Simulation summary

According to Stillinger-Weber (force field), Hg4CdSeS2Te2 (space group Cm) has a bulk modulus of 53 GPa.
At the PET-OMat-S (machine-learned potential) level, Al3Au5AgZr3 (space group Imm2) shows a bulk modulus of 127 GPa.
At the DFT-HSE06 level, ZnY3N (space group Pm-3m) shows a bulk modulus of 86 GPa.
At the DFT-r2SCAN level, GaIrSc2 (space group Fm-3m) shows a bulk modulus of 129 GPa.
At the DFT-PBEsol level, AlSnMg6 (space group P4/mmm) shows a bulk modulus of 46 GPa.
At the PET-OMat-S (machine-learned potential) level, CsRb3Pd2Te4 (space group C2) shows a bulk modulus of 21 GPa.
According to PET-MAD-S 1.6+D3(BJ) (machine-learned potential), Fr2S3 (space group Cmc21) has a bulk modulus of 15 GPa.
According to SevenNet-0 (machine-learned potential), NbMoGe4 (space group C2/m) has a bulk modulus of 148 GPa.
According to DFT-PBEsol, In6Cd2Sr2O12Te (space group Fmm2) has a bulk modulus of 62 GPa.
At the PBE0-1/3+SOC level, Na3H2F (space group Immm) shows a bulk modulus of 31 GPa.
At the MACE-MPA-0 (machine-learned potential) level, TaW3Si8 (space group Pmmm) shows a bulk modulus of 275 GPa.
According to MACE-MPA-0 (machine-learned potential), AlIrFeHf (space group F-43m) has a bulk modulus of 181 GPa.
According to DFT-PBEsol, Pt2Nb3Ta5 (space group Amm2) has a bulk modulus of 215 GPa.
According to MACE-MPA-0 (machine-learned potential), MgZn4SeTe4 (space group Imm2) has a bulk modulus of 45 GPa.
According to DFT-r2SCAN, α-Ga2O3 (space group R-3c) has a bulk modulus of 233 GPa. In experiments on it, the bulk modulus is 220 GPa (powder, synchrotron X-ray diffraction in a diamond-anvil cell).
According to MACE-MPA-0 (machine-learned potential), AlFeBiLaO6 (space group R3) (remark: not the ground state) has a bulk modulus of 137 GPa.